When SrPtGa2Si (space group Fmm2) is calculated with PBEsol, the atomic volume is 20 Å³/atom.
We ran optB88-vdW on tetragonal Cu2HgSnS4 (space group I-42m, tetragonal) and found that its atomic volume is 22 Å³/atom.
When TiWCu (space group P4/nmm) is calculated with PBEsol, the atomic volume is 14 Å³/atom.
When CdIn4As4Se (space group R3m) is calculated with r2SCAN, the atomic volume is 29 Å³/atom.
Measurements on Zn2GeO4 (R-3) find a volume of 13.41 Å³/atom (diffraction). When phenacite-type zinc germanate is calculated with r2SCAN, the atomic volume is 13 Å³/atom.
We ran PBEsol on tetragonal VFe2Pt3 (space group P4/mmm, tetragonal) and found that its atomic volume is 14 Å³/atom.
When rhombohedral PtAg (space group R-3m, rhombohedral) is calculated with PET-OMAD-S (machine-learned potential), the atomic volume is 16 Å³/atom.
When orthorhombic ZrCuGa (space group Pnma, orthorhombic) is calculated with r2SCAN, the atomic volume is 16 Å³/atom.
When tetragonal Ti3VCo4 (space group P4/mmm, tetragonal) is calculated with PBEsol, the atomic volume is 12 Å³/atom.
We ran PBEsol on rhombohedral BaPdLiZn (space group R3m, rhombohedral) and found that its atomic volume is 23 Å³/atom.
When tetragonal Au4Ag5 (space group I4/mmm, tetragonal) is calculated with r2SCAN, the atomic volume is 17 Å³/atom.
We ran WC on CdMg2S2Se (space group Cm) and found that its atomic volume is 25 Å³/atom.
When orthorhombic ZnGaNO (space group Pmc2_1, orthorhombic) is calculated with SevenNet-l3i5 (machine-learned potential), the atomic volume is 12 Å³/atom.
When orthorhombic AuInTe2 (space group Pccm, orthorhombic) is calculated with HSE06+D3, the atomic volume is 34 Å³/atom.
When cubic TaTi3Ru4 (space group Im-3m, cubic) is calculated with SevenNet-0 (machine-learned potential), the atomic volume is 15 Å³/atom.
We ran r²SCAN+D3(BJ)+SOC on orthorhombic Bi2Sb2S3Se3 (space group Pmc2_1, orthorhombic) and found that its atomic volume is 27 Å³/atom.
We ran AM05 on rhombohedral Rb5CuSb2 (space group R-3m, rhombohedral) and found that its atomic volume is 40 Å³/atom.
When orthorhombic Mg3Y3Hg3Tl2In (space group Imm2, orthorhombic) is calculated with PET-MAD-S 1.6 (machine-learned potential), the atomic volume is 24 Å³/atom.
When HgPo (Fm-3m) is measured, the volume is 30.52 Å³/atom (diffraction). We ran HISS on HgPo (space group Fm-3m) and found that its atomic volume is 30 Å³/atom.
We ran rev-vdW-DF2 on monoclinic RuAg2O2F4 (space group C2/m, monoclinic) and found that its atomic volume is 15 Å³/atom.
When monoclinic TiAlNb2C4 (space group C2/m, monoclinic) is calculated with PET-OMat-S (machine-learned potential), the atomic volume is 11 Å³/atom.
When rhombohedral SnInSbTe4 (space group R3m, rhombohedral) is calculated with rev-vdW-DF2, the atomic volume is 32 Å³/atom.
When tetragonal CaAl2Se4 (space group I422, tetragonal) is calculated with PET-MAD-S 1.6 (machine-learned potential), the atomic volume is 25 Å³/atom.
We ran r2SCAN on tetragonal Rh2NiInB (space group P4/mmm, tetragonal) and found that its atomic volume is 13 Å³/atom.
We ran PET-OMat-S (machine-learned potential) on BeHg3TeS3 (space group Amm2) and found that its atomic volume is 26 Å³/atom.
We ran PBEsol on monoclinic Ga3Al3SbP2As3 (space group Cm, monoclinic) and found that its atomic volume is 23 Å³/atom.
Experimentally, Ba3Ge4 (Cmmm) has a volume of 31.12 Å³/atom (diffraction). When orthorhombic Ba3Ge4 (space group Immm, orthorhombic) is calculated with PBEsol, the atomic volume is 29 Å³/atom.
When LaCoGe2Si (space group Fmm2) is calculated with AM05, the atomic volume is 17 Å³/atom.
When monoclinic FeNi4 (space group C2/m, monoclinic) is calculated with MEAM (force field), the atomic volume is 11 Å³/atom.
When cubic zirconium disulfide (space group Fd-3m, cubic) is calculated with r2SCAN, the atomic volume is 24 Å³/atom.
We ran BEEF-vdW on PdRh2PtAg2 (space group C2/m) and found that its atomic volume is 16 Å³/atom.
When hexagonal Rb2NaAs (space group P6_3/mmc, hexagonal) is calculated with HSE06, the atomic volume is 36 Å³/atom.